DFT results

According to PBE, In8N7As in Cm, #8 has a minimum first-shell distance around As of 2.525 angstrom and a maximum distance from As to its first-shell neighbors of 2.587 angstrom.

At the PBE level, FeNiGe2 in Pmc21, #26 ((001) in-plane biaxial strain of -0.75%) shows an a-axis length of 3.249 angstrom, a b-axis length of 5.988 angstrom, a unit-cell edge length c of 5.559 angstrom, a volumetric mass density of 7.978 g/cm³, a ⟨dNN⟩ of 2.359 angstrom and a minimum first-shell distance around Ge of 2.352 angstrom.

At the rev-vdW-DF2 level, Si5C4Sn in R3m, #160 (under 3 GPa) shows a volumetric change of -2.532 %.

At the LDA level, S in Pbam, #55 (-1% uniaxial deformation along [001]) (remark: doubtful) shows a strain-induced change in total energy of 1.398 meV per atom.

At the MACE-MPA-0+D3(BJ) (machine-learned potential) level, 2H-WSe2 (+0.8% uniaxial deformation along [1-100]) shows a strain-induced change in total energy of 0.752 meV per atom and a uniaxial stress (+ tensile, − compressive) of 1.433 GPa.

According to GFN1-xTB (tight binding), Ga2AlP3 in I-4m2, #119 (+1.5% biaxial strain in (001), no Poisson relaxation) (remark: without LO-TO splitting) has an ω_max(Γ) of 368 1/cm.

At the vdW-DF-cx level, FeCrGe in P63/mmc shows a total magnetic moment per atom of 1.4 μ_B/atom.

According to rSCAN, Zn2SeTe in P3m1, #156 has a hole effective mass mh* harmonically averaged over directions of 0.276 m_0.

At the LDA level, YSc6N7 in R-3m (-1.5% biaxial strain in the (0001) plane) shows an average DOS within approximately ±0.4 eV of the Fermi level of 0.048 states/eV per atom.

According to GW (G0W0 from PBEsol), Sr4SeS3 in Pm-3m, #221 has a calculated direct band gap of 3.651 eV.

At the PBE level, RuPd in R-3m, #166 shows an average volume per atom of 14 Å³ per atom.

According to TPSS, Ga3B2N5 in I-4m2 has a hole effective mass mh* harmonically averaged over directions of 0.496 m_0.

According to MACE-MPA-0 (machine-learned potential), Co3Ni2Si10 in C2/m, #12 ((001) in-plane biaxial strain of -1.2%) has an average volume per atom of 13 Å³ per atom.

According to PBE+U, FeCoV2O6 in P-1, #2 has an average volume per atom of 12 Å³ per atom.

According to LDA, Hf2PtS4Se2 in P-3m1, #164 has an average volume per atom of 20 Å³ per atom.

According to PET-OMat-S (machine-learned potential), Cs2AgGaCl6 in P4/mmm (at 3 GPa) has an average volume per atom of 26 Å³ per atom.

According to LDA, CrPtTe4 in P2/m, #10 (under 8 GPa) has an average DOS within approximately ±0.2 eV of the Fermi level of 0.375 states/eV per atom, a spin polarization P close to the Fermi level of 14.95 % and a maximum local spin moment of 2.589 μ_B.

At the LAK level, KCdCl3 in Pm-3m, #221 (remark: doubtful) shows a hole effective mass mh* harmonically averaged over directions of 0.651 m_0.

According to PET-OMAD-S (machine-learned potential), NbZrCN in R3m, #160 has an average volume per atom of 11 Å³ per atom.

According to HSE06@PBE, GaAlO3 in R32 (+3.6% uniaxial strain along [0001], other dimensions held) has a calculated electronic band gap of 5.1 eV. Experimentally, GaAlO3 (alloy, R-3c) has a band gap of 6.45 eV (film, XPS energy-loss onset).

According to MACE-MPA-0 (machine-learned potential), Li2TaSbO6 in R3, #146 has an average volume per atom of 11 Å³ per atom.

According to PBE, L10 MnGa in P4/mmm, #123 (under 6 GPa) has an average volume per atom of 13 Å³ per atom.

According to HSE06, CdHgZn2S4 in P3m1, #156 has a calculated electronic band gap of 1.7 eV.

According to MS2, a sheet of GeSe (biaxial in-plane strain ε = +1.6%) has a strain-induced change in total energy of 3.147 meV per atom and an average in-plane stress σ2D (+ tensile, − compressive) of 0.814 N/m.